DFT results

Crystal; Space group; System; Functional; Result; experimental value
HfNiS₄Zr; Cm; +1% equibiaxial strain in (001); r2SCAN; "unit cell dimension a 13.31 Å; length of lattice vector b 3.710 Å; c-axis lattice parameter 6.267 Å; density ρ 5.581 g/cm^3; ⟨dNN⟩ 2.360 Å; minimum first-shell coordination distance d_min of Hf 2.497 Å"; -
Sn2Te2Se; C2/m; -; r2SCAN; DOS within ~0.4 eV of EF 0.431 states/eV per atom; -
CuNbO₃; C2/m; -; r²SCAN+D3(BJ); computed direct band gap 1.268 eV; smallest direct gap = 2.09 eV (powder, diffuse reflectance)
ordered SbGaS₂.₅Se₀.₅; C2; -; HSE06; mean bond length between the Sb site and its 6 nearest neighbours 2.959 Å; -
AgK₅O₂S; P4/mmm; -; SevenNet-l3i5 (machine-learned potential); "elastic stiffness c44 7.78 GPa; polycrystalline Poisson's ratio ν (Hill average) 0.296; polycrystalline longitudinal sound velocity 4.093 km s⁻¹; polycrystalline transverse sound velocity 2.203 km s⁻¹; Debye temperature from elastic wave velocities 239.6 K"; -
rock-salt gallium nitride; Fm3̄m; -2% equibiaxial strain in (111); DSH; computed energy band gap 2.63 eV; unstrained GaN (hexagonal (C6v)): band gap = 3.5 eV (single crystal, direct)
Mg3BN3; P63/mmc; +0.75% biaxial strain in the (0001) plane; r2SCAN; wavenumber of the lowest-lying optical phonon at the Brillouin zone centre (negative if imaginary) 52.94 1/cm; -
CsRbNaAlH6; F-43m; -; r2SCAN; "unit cell dimension a 8.444 Å; density ρ 3.027 g/cm^3; ⟨dNN⟩ 2.094 Å; minimum first-shell coordination distance d_min of Al 1.786 Å; longest Al–neighbour distance in the first coordination sphere 1.786 Å"; -